First-principles data

formula	symmetry	case	functional	remark	result	measured
Heusler Co2GaMn	-	+3% [111] uniaxial strain	MS-PBEl	-	cell volume per atom 11.6 Å³ per atom	-
Ga2LaN5Sc2	R-3m	-	HSE06 hybrid DFT	-	calculated direct band gap 1.602 eV	-
Cd3MgSSeTe2	Pm	-	GGA-PBEsol	-	formation energy from the elements -0.61 eV atom⁻¹	-
Ti3Pt	Pm-3n	+2% biaxial strain in the (111) plane	r2SCAN meta-GGA	-	DOS near EF (about ±0.2 eV) 1.160 states/eV per atom; ΔE vs. the undeformed cell 7.275 meV/atom; mean in-plane stress σ∥ (positive = tensile) 3.849 GPa	-
CaF4Sr	R-3m	-	HSE06 hybrid DFT	-	calculated direct band gap 9.216 eV	-
Pb2SeTe	R-3m	-	r2SCAN meta-GGA	-	cell volume per atom 32.1 Å³ per atom	-
MgPb2SSnTe3	Pm	-	HSE06 hybrid DFT	doubtful: the cell and its end members may not have kept one structure	E_mix (ref. MgPb2SnTe4 and MgPb2SnS4, both P2/m) 9.217 meV/atom	-
Cs2Li2Cd2Se3S	C2	-	GGA-PBEsol	-	static relative permittivity 10.7	-
AgAsS	Pnma	-	HSE06 hybrid DFT	-	cell volume per atom 23.7 Å³ per atom	-
L12 Co3Ta	-	-	rev-vdW-DF2	-	cell volume per atom 11.8 Å³ per atom	volume = 12.36 Å³/atom (diffraction)
C2Ge3Sn	P3m1	under an applied pressure of 7.5 GPa	GGA-PBEsol	-	DOS near EF (about ±0.2 eV) 0.197 states/eV per atom	-
BaO8Sr3	Immm	-	MACE-MPA-0+D3(BJ) (machine-learned potential)	-	cell volume per atom 15.2 Å³ per atom	-
MgCu2GeTe4	I-42m	at 6 GPa	PET-OMat-S (machine-learned potential)	-	cell volume per atom 26.3 Å³ per atom	-
HfMo3Se2Te6	P3m1	-	r²SCAN+rVV10	-	formation energy from the elements -0.52 eV atom⁻¹	-
PtSi2Zr6	P-62m	-	HSE06 hybrid DFT	-	formation energy from the elements -0.78 eV atom⁻¹	-
Cd3Mg2Se2Te4Zn	C2	-	r2SCAN meta-GGA	-	mass density 4.971 g/cm3; average nearest-neighbor distance 2.657 Å; unit-cell parameter a 6.319 Å; unit-cell edge length b 18.73 Å; unit-cell parameter c 6.320 Å; angle between the a and c axes of the conventional cell 90.06 deg	-